When Ga2Al2Te3S3 (space group Cm) is calculated with vdW-DF-C09, the calculated VBM–CBM gap is 0.96 eV.

Experiment gives Mg2GeO4 (spinel, Fd-3m) an optical gap of 5.1 eV (film, spectroscopic ellipsometry). When gamma-Mg2GeO4 (uniaxial strain ∥ [001]: +1.5%) is calculated with GW (G₀W₀@HSE06), the calculated VBM–CBM gap is 6.62 eV.

When Mg2CuInSe4 (space group Cm) is calculated with DFT (PBEsol), the calculated VBM–CBM gap is 0.00 eV.

We ran PBE0-1/3+SOC on In3GaAl3As7 (space group R3m) and found that its calculated VBM–CBM gap is 1.98 eV.

When Ta2O5 (phase not stated) is measured, the band gap is 4.2 eV (300 K). When B-Ta2O5 is calculated with PBE0-1/3, the calculated VBM–CBM gap is 6.20 eV.

When Sr2Pb2Ge2Sb3As (space group Cm) is calculated with HLE16, the calculated VBM–CBM gap is 0.36 eV.

When MgCdPbZnSe4 (space group I-4) (uniaxial strain ∥ [110]: -1%) is calculated with HSE06 hybrid DFT, the calculated VBM–CBM gap is 1.93 eV.

When Au2In (space group I4/mcm) is calculated with DFT (PBEsol), the calculated VBM–CBM gap is 0.00 eV.

We ran HSE06 hybrid DFT on Pb2CdO2Cl2 (space group C2/m) and found that its calculated VBM–CBM gap is 3.35 eV.

We ran r2SCAN meta-GGA on Hf3Ru3BP2 (space group P-62m) and found that its calculated VBM–CBM gap is 0.00 eV.

We ran HSE06+D3(BJ) on HfSnS2Se2 (space group Cm) (-3% uniaxial strain along [001]) and found that its calculated VBM–CBM gap is 0.37 eV.

When ZnPSe (space group Pmn21) is calculated with DFT (PBEsol), the calculated VBM–CBM gap is 0.00 eV.

We ran HSE06 hybrid DFT on CsLaTe2 (space group R3m) and found that its calculated VBM–CBM gap is 2.37 eV.

When LuAgSSe (space group R-3m) is calculated with r2SCAN meta-GGA, the calculated VBM–CBM gap is 1.81 eV.

When KSrMg4 (space group F-43m) is calculated with r2SCAN meta-GGA, the calculated VBM–CBM gap is 0.00 eV.

When Li2Mg2AsP (space group P-4m2) (SL with (m, n) = (2, 2)) is calculated with HSE06 hybrid DFT, the calculated VBM–CBM gap is 2.04 eV.

When BaPtCu (space group P-6m2) (in the BaPtZn lattice) is calculated with HSE06 hybrid DFT, the calculated VBM–CBM gap is 0.00 eV.

When Hg2TeSe (space group Pmn21) is calculated with LDA (VWN), the calculated VBM–CBM gap is 0.00 eV.

We ran HSE06 hybrid DFT on Ga3NAs2 (space group I-4m2) and found that its calculated VBM–CBM gap is 0.27 eV.

We ran DFT-LDA on Sn3C (space group P-3m1) and found that its calculated VBM–CBM gap is 0.00 eV.

When KBrCl2 (space group R-3m) (+3% shear strain between [1-100] and [0001]) is calculated with r2SCAN meta-GGA, the calculated VBM–CBM gap is 2.68 eV.

We ran HSE06 hybrid DFT on Ta4MoW5 (space group P4/mmm) and found that its calculated VBM–CBM gap is 0.00 eV.

When ZrPb3O8 (space group C222) is calculated with revTPSS, the calculated VBM–CBM gap is 0.98 eV.

We ran DFT-LDA on AlSiP (space group P3m1) (-3% uniaxial strain along [0001]) and found that its calculated VBM–CBM gap is 0.69 eV.

We ran WC on Al3P2As (space group I-4m2) and found that its calculated VBM–CBM gap is 1.39 eV.

When AuAlSSe (space group I212121) (in the AgAlSSe lattice) is calculated with DD-r²SCANH, the calculated VBM–CBM gap is 1.88 eV.

In the lab, unstrained CaMoO4 (tetragonal scheelite, I41/a) shows a band gap of 4.5 eV (single crystal, optical absorption). When CaMoO4 (space group Cmcm) (on the lattice of SrMoO4) is calculated with MN12-SX, the calculated VBM–CBM gap is 5.64 eV.

When KTl2InBr4 (space group P2/m) (-1.6% (100) biaxial strain) is calculated with PBE0, the calculated VBM–CBM gap is 3.04 eV.

When BaCdSe2O6 (space group R-3) is calculated with HSE06 hybrid DFT, the calculated VBM–CBM gap is 5.40 eV.

In experiments on unstrained RuAl (Pm-3m), the band gap is 0 eV (metallic, no gap). We ran DFT-LDA on B2 RuAl (space group Pm-3m) (+0.75% (110) biaxial strain) and found that its calculated VBM–CBM gap is 0.00 eV.

When Ga2IClBr4 (space group P1) is calculated with evGW0@PBEsol, the calculated VBM–CBM gap is 3.83 eV.

We ran N12 on ZnSbTe (space group Pmn21) and found that its calculated VBM–CBM gap is 0.00 eV.